Computed values

At the PBEsol level, NiBaS₂ (P4/nmm) (ε_[110] = -2%, uniaxial) shows a cell parameter a of 4.306 Å, a cell parameter along the c axis of 8.788 Å, a density of 5.303 g/cc, an average nearest-neighbour interatomic distance of 2.463 Å, a minimum distance from Ba to its nearest neighbors of 3.035 Å and a first-shell Ba bond distance (max.) of 3.598 Å. In the lab, unstrained NiBaS2 (P4/nmm) shows a = 4.43, c = 8.893 Å (diffraction). In the lab, unstrained NiBaS2 (tetragonal, P4/nmm) shows a density of 4.93 g/cm³ (single crystal, from cell volume, X-ray). At the PBEsol level, Mn2Co (Fmmm) shows a density of 8.828 g/cc, an average nearest-neighbour interatomic distance of 2.370 Å, a cell parameter a of 2.678 Å, a cell parameter along the b axis of 3.955 Å, a cell parameter along the c axis of 11.99 Å and a mean distance d_avg of the 8 nearest atoms from the Mn site of 2.391 Å.